First-principles data

According to HSE06 hybrid DFT, Al substituting for Ge (4-fold site) in Sr2MgRh4Ge3 (space group C222) (1 in 9) has a substitution energy of -0.12 eV.

At the r2SCAN meta-GGA level, the (100) surface of PdCu₅ intermetallic (space group Cmmm) (d_slab = 5.5 Å) shows a density of states within about 0.2 eV of the Fermi level of 0.297 states/eV per atom.

At the AM05 level, the (100) surface of beta-CrRbCl₃ (space group C2/m) (d_slab = 12.0 Å) (remark: not the ground state; doubtful: it includes the strain energy of another functional's geometry) shows a surface energy of 0.14 J/m².

At the r2SCAN meta-GGA level, V_C (q = 0) (site 2 of 3) in hafnium titanium carbide Hf₅TiC₆ (space group P3̄m1) (36-atom cell, chemical potentials of the pure elements) shows a formation energy of 0.93 eV.

According to r²SCAN+SOC, Zr_Nb (next to 4 Nb and 8 Pt) in Nb₄RhPt₃ intermetallic (space group P4/mmm) (on 1 of 16 sublattice sites) (remark: doubtful: it includes the strain energy of another functional's geometry) has a substitution energy of -0.39 eV.

According to SevenNet-l3i5 (machine-learned potential), the molybdenum lead oxide MoPb₃O₈ (space group Immm) has a bulk modulus of 88 GPa.

According to optB88-vdW, the (110) surface of LaAuCuGa₂ intermetallic (space group P4/nmm) (d_slab = 8.7 Å) (remark: doubtful) has a density of states within about 0.2 eV of the Fermi level of 0.536 states/eV per atom.

According to DFT-LDA, the (110) surface of calcium yttrium selenide CaY₂Se₄ (space group Imma) (d_slab = 5.8 Å) has an electron affinity of 3.66 eV.

At the r2SCAN meta-GGA level, Ag2AuIn (space group Imm2) (remark: doubtful) shows a density of states within about 0.4 eV of the Fermi level of 0.286 states/eV per atom.

At the PBEsol+DMFT level, V_Pd (q = 0) in Zr₄PdAu intermetallic (space group P4/mmm) (24-atom supercell) shows a largest lasting moment of a d shell in the paramagnet of 0.031 μB and a largest instantaneous moment of a d shell of 0.798 μB.

According to DFT (PBEsol), the (110) surface of K5AuI4 (space group I4/mmm) (13.9 Å film) has an electron affinity of 2.15 eV.

According to r2SCAN meta-GGA, the (101) surface of Ca₅PdAg₄ intermetallic (space group P4/mmm) (d_slab = 3.5 Å) has a mean distance to the nearest neighbour of 2.872 Å, a distance between the film's outermost nuclei of 2.845 Å and a shortest distance between two atoms of 2.694 Å.

According to r2SCAN meta-GGA, Se_As (next to 1 Al and 3 Ga) in Al₄Ga₂N₃As₃ (space group P3m1) (on 1 of 9 sublattice sites) has a lattice constant a of 3.567 Å, a lattice constant c of 17.81 Å, a mean distance from the doped site to its 4 nearest neighbours of 2.448 Å and a change in volume per atom of 0.935 %.

According to HSE06 hybrid DFT, the (100) surface of La₂Au₂Al intermetallic (space group P4/mbm) (d_slab = 11.8 Å) has a work function of 2.55 eV.

According to M06-SX, Ca₃SiO (space group Imma) has a calculated band gap of 0.67 eV. Experimentally, it has a band gap of 0.87 eV (powder, diffuse reflectance).

At the HSEsol level, the (010) surface of BaIn₂Ga intermetallic (space group Amm2) (d_slab = 5.0 Å) (remark: doubtful: it includes the strain energy of another functional's geometry) shows a surface energy of 0.62 J/m².

At the HSE06 hybrid DFT level, Rh_Fe in L12 Pd₃Fe (on 1 of 8 sublattice sites) (remark: doubtful) shows a net spin moment of the cell of 33.07 μB.

According to DFT (PBEsol), the (112̄0) surface of GeS (space group R3m) (d_slab = 7.5 Å) has an electron affinity of 4.02 eV. Experimentally, GeS (Pnma) has an electron affinity of 4.11 eV (photoemission ionisation energy minus band gap).

At the HSE06 hybrid DFT level, a film with its surfaces parallel to the (101̄0) planes of PtAg₅ intermetallic (~13 Å slab cut parallel to {11-20} of the hexagonal parent structure, with Cu occupying the outermost Ag sites) shows a density of states within about 0.2 eV of the Fermi level of 0.237 states/eV per atom.

At the r2SCAN meta-GGA level, the (110) surface of Pt₅Au intermetallic (space group P4/mmm) (d_slab = 5.9 Å) shows a mean distance to the nearest neighbour of 2.738 Å, a distance between the film's outermost nuclei of 4.293 Å and a shortest distance between two atoms of 2.697 Å.

At the HSE06 hybrid DFT level, CsAuS2 (space group P4/mbm) shows a shear modulus (Hill average) of 12.06 GPa, a Young's modulus (Hill average) of 30.92 GPa, an elastic constant C11 of 30.52 GPa, an elastic constant C12 of 13.08 GPa, an elastic constant C13 of 9.45 GPa and an elastic constant C33 of 115.3 GPa.

At the r2SCAN meta-GGA level, a sheet of TeSe2 shows an electron affinity of 3.84 eV.

At the HSE06 hybrid DFT level, F_P in chalcopyrite SnZnP₂ (space group I4̄2d) (on 1 of 16 sublattice sites) (remark: doubtful: it includes the strain energy of another functional's geometry) shows a substitution energy of -1.78 eV.

According to PET-OMat-S (machine-learned potential), the copper cadmium gallium sulfide CuCd₂GaS₄ (space group I4̄2m) has an elastic constant C44 of 32.40 GPa, a highest zone-centre vibration of the computed cell of 308.3 cm⁻¹, a Poisson's ratio (Hill average) of 0.328, a longitudinal speed of sound in a polycrystal of 4.570 km/s, a transverse speed of sound in a polycrystal of 2.310 km/s and an elastic Debye temperature of 273.4 K.